Calculated properties

CuPbF₆ (copper lead fluoride) (P1̄) ([001], [100] shear strain component = +0.75%) was studied in HSEsol, where its theoretical bandgap energy equals 1.69 eV.

Within PBE0, Pb2AsTaS6 (C2/m) is found to have a theoretical bandgap energy of 1.56 eV.

Within GLLB-SC, WMoO6 (Pm) (+1.5% shear strain between [100] and [010]) is found to have a theoretical bandgap energy of 2.86 eV.

TiTaO₄ (titanium tantalum oxide) (P4̄m2) was studied in r2SCAN, where its theoretical bandgap energy equals 0.00 eV.

P2 Pd3 S8 (P3̄m1) (+3% axial strain in the [11̄00] direction) was studied in LDA, where its theoretical bandgap energy equals 1.34 eV. Measurements on P2 Pd3 S8 (P-3m1) find an optical gap of 2.0 eV (roughly, at 300 K, from a Tauc plot of transmittance, on an exfoliated single crystal).

A two-dimensional crystal of ordered Sn₀.₅Ge₀.₅Se₂ was studied in revPBE, where its theoretical bandgap energy equals 0.31 eV.

Within optB88-vdW, Al1 B1 N1 Sb1 (P3m1) (same cell size and shape as AlBNAs) is found to have a theoretical bandgap energy of 0.00 eV.

ordered Cs₀.₅K₀.₅F (R3̄m) (2 GPa) was studied in PBE0@PBE, where its theoretical bandgap energy equals 8.95 eV.